Calculations on Hf₆CN (#163) with DFT-r2SCAN yield an a of 5.606 Å and a c lattice constant of 10.43 Å. With DFT-PBEsol, we obtain for Ag2S2O7 (P-1) an a of 6.855 Å, a unit cell dimension b of 6.922 Å and a c lattice constant of 6.977 Å. With DFT-r2SCAN, we obtain for Sb substituting for P (site 6 of 6) in In4Ga3P6As (Imm2) (1 in 12) an a of 4.090 Å, a unit cell dimension b of 4.082 Å, a c lattice constant of 40.70 Å, a ⟨dNN⟩ (dopant site, 4-fold coordination) of 2.668 Å and a relative change in volume per atom of 2.461 %. Calculations on K₂SiAs₂ (#72) with DFT-r2SCAN yield an a of 7.002 Å, a unit cell dimension b of 13.32 Å and a c lattice constant of 6.355 Å. When it is measured, a = 6.999 Å (quoted from Hurng et al., on the paper's own axes). With DFT-r2SCAN, we obtain for an O-for-N substitution (O(N)) in Ga₄NAs₂Sb (#121) (sublattice concentration 1/4) an a of 5.537 Å, a c lattice constant of 10.77 Å, a ⟨dNN⟩ (dopant site, 4-fold coordination) of 2.083 Å and a relative change in volume per atom of 1.087 %. With DFT-r2SCAN, we obtain for a Cs-for-Ba substitution (Cs(Ba)) in Ba₄Sb₃ (#220) (sublattice concentration 1/16) an a of 10.56 Å, a ⟨dNN⟩ (dopant site, 9-fold coordination) of 3.848 Å and a relative change in volume per atom of 0.957 %. With DFT-r2SCAN, we obtain for a Fe-for-Pt substitution (Fe(Pt)) in Li₂PtH₆ (#225) (sublattice concentration 1/8) an a of 6.678 Å, a ⟨dNN⟩ (dopant site, 6-fold coordination) of 1.566 Å and a relative change in volume per atom of -0.564 %. Calculations on an Al-for-Ge substitution (Al(Ge)) (next to 2 S and 4 Se) in a sheet of Sn₂Ge₂S₃Se₅ (sublattice concentration 1/4) with DFT-r2SCAN yield an a of 6.368 Å, a unit cell dimension b of 7.220 Å, a vertical distance between the top and bottom atoms of 3.139 Å, a ⟨dNN⟩ (dopant site, 6-fold coordination) of 2.546 Å and a relative change in area per atom of -1.010 %. Calculations on a (101)-oriented film of Mg₂HfZn₃ (thickness ≈ 12 Å, indexed as {310} in the underlying cubic cell) with DFT-PBEsol yield an a of 3.140 Å, a unit cell dimension b of 10.84 Å, a mean distance to the closest neighbouring atom of 2.798 Å and a vertical distance between the top and bottom atoms of 11.42 Å. With DFT-r2SCAN, we obtain for wurtzite HgTe (P63mc) an a of 4.644 Å, a c lattice constant of 7.629 Å, a mass density of 7.649 g cm⁻³, a mean distance to the closest neighbouring atom of 2.848 Å and a mean Hg–neighbor distance (4 nearest neighbors) of 2.850 Å. When HgTe (coloradoite, F-43m) is measured, the density is 8.07 g/cm³ (natural mineral, specific gravity). Calculations on Bi substituting for Si (14-fold site) in Ti2NbSi6 (C222) (1 in 24) with DFT-r2SCAN yield an a of 4.789 Å, a unit cell dimension b of 8.263 Å, a c lattice constant of 6.620 Å, a ⟨dNN⟩ (dopant site, 14-fold coordination) of 2.934 Å and a relative change in volume per atom of 2.625 %. With DFT-HSE06, we obtain for SrCaSi (#216) an a of 7.407 Å, a mass density of 2.546 g cm⁻³, a mean distance to the closest neighbouring atom of 3.207 Å and a shortest interatomic contact of 3.207 Å. With DFT-r2SCAN, we obtain for ZnAl₅S₈ (#119) an a of 7.085 Å and a c lattice constant of 10.02 Å. Calculations on Ca substituting for Ta in L12 TaCo3 (Pm-3m) (1 in 8) with DFT-r2SCAN yield an a of 3.617 Å, a ⟨dNN⟩ (dopant site, 12-fold coordination) of 2.628 Å and a relative change in volume per atom of 1.375 %. Calculations on Cl substituting for Se (next to 1 Mg and 3 Sc) in MgYSc4Se8 (R3m) (1 in 16) with DFT-r2SCAN yield an a of 7.962 Å, a c lattice constant of 19.74 Å, a ⟨dNN⟩ (dopant site, 4-fold coordination) of 2.790 Å and a relative change in volume per atom of -0.200 %. With DFT-r2SCAN, we obtain for SrV₂O₆ (#12) an a of 9.292 Å, a unit cell dimension b of 3.635 Å, a c lattice constant of 7.394 Å, a mass density of 4.026 g cm⁻³, a mean distance to the closest neighbouring atom of 1.802 Å and a cell angle beta (conventional cell) of 109.4 degrees. With r²SCAN+rVV10, we obtain for a Hf-for-Ta substitution (Hf(Ta)) in Sn₂BiTaO₆ (#146) (sublattice concentration 1/4) an a of 5.541 Å, a c lattice constant of 19.55 Å, a ⟨dNN⟩ (dopant site, 6-fold coordination) of 2.090 Å and a relative change in volume per atom of -1.915 %. With DFT-r2SCAN, we obtain for W₃Rh₅ (#38) an a of 4.390 Å, a unit cell dimension b of 5.466 Å and a c lattice constant of 9.567 Å. Calculations on a Mo-for-Nb substitution (Mo(Nb)) in ZrNb₃O₆ (#148) (sublattice concentration 1/12) with DFT-HSE06 yield an a of 8.143 Å, a c lattice constant of 14.48 Å, a ⟨dNN⟩ (dopant site, 5-fold coordination) of 2.140 Å and a relative change in volume per atom of -0.401 %. Calculations on ZnN4H8Cl2 (C2/m) with DFT-HSE06 yield an a of 9.008 Å, a unit cell dimension b of 8.204 Å and a c lattice constant of 4.163 Å. Experiment gives ZnN4H8Cl2 (C2/m) a = 8.99, b = 7.92, c = 4.13 Å (diffraction, on the paper's own axes). Calculations on a Sn-for-Ga substitution (Sn(Ga)) in LiZn₂GaSe₄ (#121) (sublattice concentration 1/4) with DFT-r2SCAN yield an a of 5.749 Å, a c lattice constant of 11.34 Å, a ⟨dNN⟩ (dopant site, 4-fold coordination) of 2.697 Å and a relative change in volume per atom of 2.260 %. With DFT-r2SCAN, we obtain for a Nb-for-Sc substitution (Nb(Sc)) (8-fold site) in Sc₅Ge₃ (#193) (doped with 10% niobium) an a of 7.923 Å, a c lattice constant of 5.789 Å, a ⟨dNN⟩ (dopant site, 8-fold coordination) of 2.833 Å and a relative change in volume per atom of -2.236 %. Calculations on CoPt2Ni2 (I4mm) with DFT-r2SCAN yield an a of 2.681 Å and a c lattice constant of 17.66 Å. With DFT-r2SCAN, we obtain for GaAl₆BN₈ (#216) an a of 8.610 Å. With DFT-r2SCAN, we obtain for Fe₃CoNi₆ (#11) an a of 6.620 Å, a unit cell dimension b of 4.041 Å, a c lattice constant of 8.643 Å, a mass density of 8.794 g cm⁻³, a mean distance to the closest neighbouring atom of 2.449 Å and a cell angle beta (conventional cell) of 109.1 degrees. With DFT-r2SCAN, we obtain for a sheet of TiSn4Se10 an a of 3.784 Å, a unit cell dimension b of 33.00 Å and a vertical distance between the top and bottom atoms of 3.204 Å. With DFT-r2SCAN, we obtain for Nb7Au (P4/mmm) an a of 6.521 Å and a c lattice constant of 3.369 Å. With DFT-HSE06, we obtain for Na₅InS₄ (#11) an a of 6.837 Å, a unit cell dimension b of 8.760 Å, a c lattice constant of 7.848 Å, a mass density of 2.530 g cm⁻³, a mean distance to the closest neighbouring atom of 2.626 Å and a cell angle beta (conventional cell) of 91.32 degrees. With DFT-r2SCAN, we obtain for O substituting for N in LaPdGeN (P4/nmm) (1 in 8) an a of 3.990 Å, a c lattice constant of 8.834 Å, a mean shortest interatomic distance from the doping site of 1.984 Å and a relative change in volume per atom of 0.135 %. Calculations on a Co-for-Ir substitution (Co(Ir)) (site 1 of 3) in La₂TiIr₄Ge₃ (#21) (sublattice concentration 1/12) with DFT-r2SCAN yield an a of 5.904 Å, a unit cell dimension b of 5.903 Å, a c lattice constant of 10.72 Å, a ⟨dNN⟩ (dopant site, 4-fold coordination) of 2.412 Å and a relative change in volume per atom of -0.719 %. With DFT-r2SCAN, we obtain for ZnSnBi₂ (#122) an a of 6.505 Å, a c lattice constant of 13.12 Å, a mass density of 7.203 g cm⁻³, a mean distance to the closest neighbouring atom of 2.777 Å and a shortest interatomic contact of 2.726 Å. Calculations on Ga substituting for Al in La4AgZn2Al (R-3m) (1 in 4) with DFT-r2SCAN yield an a of 5.348 Å, a c lattice constant of 26.25 Å, a ⟨dNN⟩ (dopant site, 8-fold coordination) of 3.247 Å and a relative change in volume per atom of -0.207 %.